[PBEsol] vacancy-ordered double perovskite cesium hafnium chloride, (110) plane strained biaxially by +1.5%: crystal density = 3.875 g cm⁻³, mean distance to the closest neighbouring atom = 2.704 angstrom, shortest Hf–neighbor distance in the first coordination shell = 2.439 angstrom, longest Hf bond length in the first coordination shell = 2.443 angstrom, lattice strain Δd/d_0 of the (110) planes = -0.929 % [measured: unstrained Cs2HfCl6 (Fm-3m): density 3.9 g/cm³ (single crystal)]
[PBE+D3(BJ)] InGaSSe [Pm], +0.75% uniaxial deformation along [100]: length of lattice vector a = 6.659 angstrom, unit-cell parameter b = 3.812 angstrom, c = 16.01 angstrom, crystal density = 4.829 g cm⁻³, mean distance to the closest neighbouring atom = 2.488 angstrom, shortest Se–neighbor distance in the first coordination shell = 2.490 angstrom
[PBE] Cd4SSeTe2 [Pm], at 1 gigapascals: length of lattice vector a = 7.289 angstrom, unit-cell parameter b = 4.448 angstrom, c = 7.703 angstrom, crystal density = 5.425 g cm⁻³, mean distance to the closest neighbouring atom = 2.657 angstrom, shortest Cd–neighbor distance in the first coordination shell = 2.553 angstrom
[LDA] t-tellurium (remark: without LO-TO splitting): highest optical phonon frequency at Γ = 126 cm-1 [measured: highest zone-centre phonon 141 cm⁻¹ (Raman at room temperature)]
[PBE] NaLiH2 [P4/mmm], (001) plane strained biaxially by +1%: hole effective mass (harmonic mean over directions) = 0.706 m₀, strain energy per atom = 0.444 meV atom⁻¹, mean in-plane stress (negative in compression) = 0.606 GPa
[PBEsol] lithium niobate [C2/m]: total energy with respect to the R-3c structure = 23.01 meV atom⁻¹
[RPBE] ZrNb2V3N6 [P3m1], +1% uniaxial deformation along [0001]: calculated VBM–CBM gap = 0.00 eV
[PBEsol] KMg2Ga [F-43m] (remark: doubtful): volume per atom = 25.3 Å3/atom